Simulation summary

hexagonal CaLiBi (space group P63/mmc) by rev-vdW-DF2 -> elastic stiffness c44 28.34 GPa, Poisson's ratio from the Hill-averaged bulk and shear moduli 0.183, speed of sound (longitudinal, polycrystalline) 3.560 km s⁻¹, transverse acoustic velocity v_T in polycrystalline form 2.218 km s⁻¹, Debye temperature from elastic constants 244.1 K
N-niobium(V) oxide, -1% biaxial strain in the (001) plane by HSE06 -> calculated band-gap energy 3.3 eV [experiment: Nb2O5 (phase not stated): band gap = 3.4 eV (n-type)]
rhombohedral Co3Ni2Cu2 (space group R3m) by EAM (force field) -> cell volume per atom 11 Å³ per atom
tetragonal Ni5Li2Sn (space group I4/mmm) by v2-sregTM -> density of states within about 0.2 eV of the Fermi energy 0.560 states/eV per atom
rhombohedral KGdO2 (space group R-3m) by MS-PBEl -> net magnetic moment μ 1.8 μB per atom
Cs2PoI6 (space group Fm-3m) by PET-MAD-S 1.6 (machine-learned potential) -> cell volume per atom 47 Å³ per atom [experiment: volume = 45.52 Å³/atom (diffraction)]
Hf2SnGeO8 (space group Imm2) by r²SCAN -> volumetric mass density 8.068 g cm⁻³, ⟨d_NN⟩ 1.970 Å
MgHg2S3 (space group Cc), -2.4% uniaxial strain along [010] by PBEsol+D3(BJ) -> cell volume per atom 24 Å³ per atom
cubic Sn3P4 (space group P-43m), -0.8% biaxial strain in the (111) plane by GGA-PBEsol -> threshold energy for strong absorption (10 per micrometer) 1.428 eV, optical reflectance for 589 nm light 50.23 %, optical constant n at 589 nm 4.959, extinction coefficient k at 589 nm 2.084, optical constant n at 193 nm 0.962, extinction coefficient k at 193 nm 2.502
Cr3Re4 (space group I4/mmm) by PET-OMat-S (machine-learned potential) -> Voigt–Reuss–Hill shear modulus 101.3 GPa, Young's modulus E in the Hill approximation 273.1 GPa, elastic stiffness c11 413.5 GPa, elastic stiffness c12 218.0 GPa, elastic stiffness c13 260.3 GPa, elastic stiffness c33 386.5 GPa
MgTl2P2 (space group P63/mmc) by PET-OMAD-S (machine-learned potential) -> incompressibility 49 GPa
NbMnAl (space group P63/mmc), on the lattice of NbMnGa by r²SCAN -> net magnetic moment μ 0.9 μB per atom
cubic cesium lead chloride (space group Pm-3m), +3% uniaxial strain along [110] by GGA-PBEsol -> cell volume per atom 36 Å³ per atom [experiment: unstrained CsPbCl3 (Pm-3m): volume = 35.22 Å³/atom (diffraction)]
trigonal InSnCrCl6 (space group P3) by vdW-DF-cx -> maximum site-projected spin moment 2.776 μB
C8H5NiS5 (space group P21), at 6 GPa by r2SCAN+D3(BJ) -> cell volume per atom 11 Å³ per atom [experiment: C8H5NiS5 (P21) at ambient pressure: volume = 14.36 Å³/atom (293 K, diffraction)]
tetragonal PdCu4 (space group P42/m), +2.4% biaxial strain in the (001) plane by r²SCAN -> out-of-plane strain normal to (001) -3.631 %